DFT results

compound & symmetry & case & experiment & method & result \\
\hline
ordered CdAl1.5Ga0.5S4 & C2, #5 & (010)-plane biaxial strain: +3% & - & r²SCAN & lattice constant a 8.154 Å; lattice constant b 9.750 Å; lattice constant c 8.154 Å; density 3.238 g/cm³; mean distance to the nearest neighbour 2.304 Å; shortest distance from Cd to its first shell of neighbours 2.576 Å \\
ordered KCl0.5Br0.5 & R-3m, #166 & (0001)-plane biaxial strain: +2.25% & - & PBEsol & lattice constant a 4.605 Å; lattice constant c 21.56 Å; density 2.435 g/cm³; mean distance to the nearest neighbour 3.185 Å; shortest distance from Br to its first shell of neighbours 3.259 Å; longest distance from Br to its first shell of neighbours 3.259 Å \\
Fe2CoNi2 & R-3m & - & - & PBEsol & lattice constant a 2.462 Å; lattice constant c 30.61 Å; density 8.928 g/cm³; mean distance to the nearest neighbour 2.460 Å; shortest distance from Fe to its first shell of neighbours 2.462 Å; longest distance from Fe to its first shell of neighbours 2.564 Å \\
SrAuSi3 & I4mm, #107 & (001)-plane biaxial strain: +0.75% & unstrained SrAuSi3 (I4mm): a = 4.409, c = 9.947 Å & PBEsol & lattice constant a 4.413 Å; lattice constant c 9.831 Å; density 6.399 g/cm³; mean distance to the nearest neighbour 2.651 Å; shortest distance from Si to its first shell of neighbours 2.490 Å; longest distance from Si to its first shell of neighbours 2.524 Å \\